Formula & Symmetry & Case & Theory & Remark & Result & lab value \\
\hline
SiP2O7 & P63/m & interstitial N & r²SCAN, against HSE06's band edges & - & depth of the donor charge transition level from the CBM 6.48 eV; acceptor energy level E$_{A}$ measured from the top of the valence band 4.96 eV; depth of the defect's deepest level from the nearer band edge 3.23 eV & - \\
Sr$_{8}$Y$_{3}$Cu$_{8}$Nb$_{4}$SiO$_{32}$ & P1 & - & r²SCAN & - & calculated band-gap energy 0.00 eV & - \\
Bi$_{2}$MoO$_{6}$ & Aea2 & - & an optimally tuned hybrid with spin-orbit coupling & - & calculated band-gap energy 3.71 eV & Bi2MoO6 (orthorhombic gamma (Aurivillius), Pca21): band gap = 2.64 eV (powder, UV-visible diffuse reflectance) \\
Al4C2SeS & I-4 & Bi on Se's site & the study of a defect (r²SCAN, against HSE06's band edges) & - & mid-gap defect formation energy in the most favourable chemical-potential limit 3.00 eV & - \\
MgHg2Cd2Te5 & I-4m2 & interstitial O & r²SCAN+rVV10 & - & binding energy (BE) of one additional O atom 1.27 eV; partial atomic volume of a single added O atom 3.3 Å3; Δμ$_{tot}$ of the cell upon incorporation of a single O atom 0.00 μ_B & - \\
Ho$_{8}$Cr$_{7}$TaO$_{32}$ & I$\bar{4}$2m & - & r²SCAN+U & - & bulk elastic modulus 145 GPa & - \\
FeCo$_{7}$ & P$\bar{6}$m2 & - & r²SCAN & - & mean atomic volume 10.8 A^3/atom & - \\
Hg$_{4}$BeSe$_{5}$ & I$\bar{4}$ & hydrogen interstitial (H$_{i}$) & the study of a defect (r²SCAN+rVV10, against HSE06's band edges) & - & mid-gap defect formation energy in the most favourable chemical-potential limit 0.93 eV & - \\
VBe$_{4}$(001) surface & I4/mmm & - & r²SCAN & - & surface energy 2.05 J m-2 & - \\
PtGeTe & P213 & - & r²SCAN+rVV10 & - & magnetic moment per atom 0.00 Bohr magnetons per atom & - \\
BaCu$_{2}$SnSe$_{4}$ & Ama2 & - & r²SCAN & - & mean atomic volume 26.7 A^3/atom & volume = 26.37 Å³/atom (298 K, diffraction) \\
Ga$_{2}$AlP$_{3}$(001) surface & I$\bar{4}$m2 & - & r²SCAN & - & surface energy 1.23 J m-2 & - \\
Ho$_{2}$ScSiSe$_{2}$ & Immm & - & r²SCAN & 4f moments left out & magnetic moment per atom 0.00 Bohr magnetons per atom & - \\
Hf$_{4}$SnN$_{3}$ & P6$_{3}$/mmc & - & r²SCAN & - & bulk elastic modulus 201 GPa & - \\
UAs$_{2}$(001) surface & P4/nmm & - & r²SCAN+rVV10 & - & surface energy 0.90 J m-2 & - \\
ThCu$_{2}$Ge$_{2}$ & C2/m & - & r²SCAN & - & enthalpy of formation -0.52 eV per atom & - \\
ZnZrB$_{4}$C$_{16}$N$_{16}$ & P$\bar{3}$m1 & - & r²SCAN+rVV10 & - & shear elastic modulus 8 GPa; Young's modulus E 21 GPa & - \\
Fe$_{2}$Zn & P$\bar{3}$m1 & - & r²SCAN & - & bulk elastic modulus 145 GPa & - \\
NiMnV$_{4}$O$_{12}$ & C2 & - & r²SCAN+U & - & ρ 3.47 g/cm³; formation energy ΔE$_{cp}$ relative to the most competing phases 1 meV per atom & - \\
Sr$_{3}$PdSb$_{2}$ & Pnma & - & r²SCAN & - & bulk elastic modulus 39 GPa & - \\
SrPdTeO6 & P312 & (10-11) surface & r²SCAN & may be polar & surface energy 1.15 J m-2 & - \\
Ag$_{2}$BeSiS$_{4}$ & Pc & - & r²SCAN & - & shear elastic modulus 25 GPa; Young's modulus E 67 GPa & - \\
Co7Ni3 & Amm2 & interstitial He & r²SCAN & - & binding energy (BE) of one additional He atom -4.95 eV; partial atomic volume of a single added He atom 7.5 Å3; Δμ$_{tot}$ of the cell upon incorporation of a single He atom 0.00 μ_B & - \\
Sc$_{2}$NiGe & P2$_{1}$/m & - & r²SCAN+rVV10 & - & elongation of the Wulff polyhedron 1.1; equilibrium morphology flatness 1.07; Wulff area ratio A$_{hkl}$/A$_{total}$ for the dominant form 29 %; area-weighted mean surface energy from the Wulff construction 1.498 J m-2; 5 nm particle formation energy -0.527 eV per atom; sphericity Ψ of the equilibrium particle shape 0.90 & - \\